## Pb3TeO4I2 in #38
DFT (PBEsol) results
cell volume per atom: 21.9 Å3/atom

## BaSrSi in #62
DFT (r2SCAN) results
cell volume per atom: 36.2 Å3/atom

## Ga2AlInAs2Sb2 in #12
DFT (PBEsol) results
cell volume per atom: 27.5 Å3/atom

## iron (Fe) in #166
SevenNet-0 (machine-learned potential) results
cell volume per atom: 10.4 Å3/atom
lab value: Fe (Im-3m): volume = 11.77 Å³/atom (300 K, diffraction)

## Hf3ZrIr4Sb4 in #111
PET-OMat-S (machine-learned potential) results
cell volume per atom: 21.8 Å3/atom

## SrPtAuAl5 in #44
DFT (r2SCAN) results
cell volume per atom: 19.2 Å3/atom

## HfTi3Ga2Si4 in #8
DFT (PBEsol) results
cell volume per atom: 15.2 Å3/atom

## KHI2 in I4/mcm
vdW-DF-cx results
cell volume per atom: 33.8 Å3/atom

## Ag3Au3In2 in C2
DFT (r2SCAN) results
cell volume per atom: 18.4 Å3/atom

## InGaAl2P2SbAs in #8
DFT (r2SCAN) results
cell volume per atom: 24.3 Å3/atom

## Sc2MnNi3 in #194
MACE-MPA-0 (machine-learned potential) results
cell volume per atom: 14.2 Å3/atom

## Hf4ZrTiN4O6 in Cm
DFT (PBEsol) results
cell volume per atom: 13.5 Å3/atom

## Hg2Zn3SeTe4 in R3m
hybrid DFT (HSE06) results
cell volume per atom: 30.3 Å3/atom

## Ta3V2C5 in I4/mmm
DFT (r2SCAN) results
cell volume per atom: 10.4 Å3/atom

## Ag3AuSn4 in #64
DFT (r2SCAN) results
cell volume per atom: 23.1 Å3/atom

## CuAsTe3 in Cmc21
DFT (r2SCAN) results
cell volume per atom: 28.4 Å3/atom

## PtPdSi2 in Pmc21
DFT (PBEsol) results
cell volume per atom: 14.7 Å3/atom

## FeRh5Ga4 in P4/mmm
SevenNet-0 (machine-learned potential) results
cell volume per atom: 14.0 Å3/atom

## CaTi2In3Ga in Fmm2
PET-OMat-S (machine-learned potential) results
cell volume per atom: 21.4 Å3/atom

## Cu2HgSnSe2Te2 in #42
DFT (PBEsol) results
cell volume per atom: 26.8 Å3/atom

## SrPb2Se3 in Immm
DFT (PBEsol) results
cell volume per atom: 29.0 Å3/atom

## Mn10B4GaGe in #97
DFT (PBEsol) results
cell volume per atom: 9.9 Å3/atom

## FeCo3Pd3 in #44
EAM (force field) results
cell volume per atom: 12.9 Å3/atom

## Hf2RuGe2 in P4/mbm
DFT (r2SCAN) results
cell volume per atom: 17.0 Å3/atom